| crystal | space group | system | method | remark | result | expt. |
|---|---|---|---|---|---|---|
| α-AgGaO2 | R-3m | -0.8% uniaxial strain along [0001] | r2SCAN | - | conduction-band effective mass 0.35 m₀ | - |
| LiIrSn2O6 | R3 | - | PBEsol | - | elastic stiffness constant C33 152.8 GPa; elastic stiffness constant C44 75.88 GPa; Voigt-Reuss-Hill Poisson ratio ν_VRH 0.289; polycrystalline longitudinal sound velocity 5.196 km/s; polycrystalline shear wave velocity 2.829 km/s; Debye temperature (elastic) 418.2 K | - |
| Ta3Mn8Mg | P3m1 | on the lattice of Ta3Mn8Zn | HSE06 | - | theoretical band gap 0.00 eV | - |
| PbMg2SeTe2 | Cm | on the lattice of PbCd2SeTe2 | OFR2 | - | conduction-band effective mass 0.68 m₀ | - |
| GdPdSn | P-62m | on the lattice of GdPdAl | MACE-MPA-0 (machine-learned potential) | - | compression modulus 132 GPa | - |
| Y4Co2Sn5 | C2/m | +1% biaxial strain in the (010) plane, other dimensions held | r2SCAN | - | theoretical band gap 0.00 eV | - |
| C13H11Br2N2Sb | Cm | at 2 GPa | HSE06 | - | theoretical band gap 2.86 eV | - |
| UFeS3 | Cmcm | - | PBEsol | - | longest Fe bond length in the first coordination shell 2.293 Å | - |
| C28H22O2S4 | P21/c | at 1 GPa | rVV10 | - | volume 9.9 A^3/atom | C28H22O2S4 (P21/c) at ambient pressure: volume = 10.96 Å³/atom (173 K, diffraction) |
| TiAsTe4 | P2/m | - | rVV10 | - | average DOS within approximately ±0.2 eV of the Fermi level 0.507 states/eV per atom | - |
| CN6O | Pnma | +0.75% biaxial strain in the (001) plane | rev-vdW-DF2 | doubtful: the pseudopotential, basis or grid may have caused an error | volume 13.4 A^3/atom | unstrained CN6O (Pnma): volume = 13.58 Å³/atom (150 K, diffraction) |
| Al4SnGeTe2 | I-4 | - | r2SCAN | - | theoretical band gap 1.25 eV | - |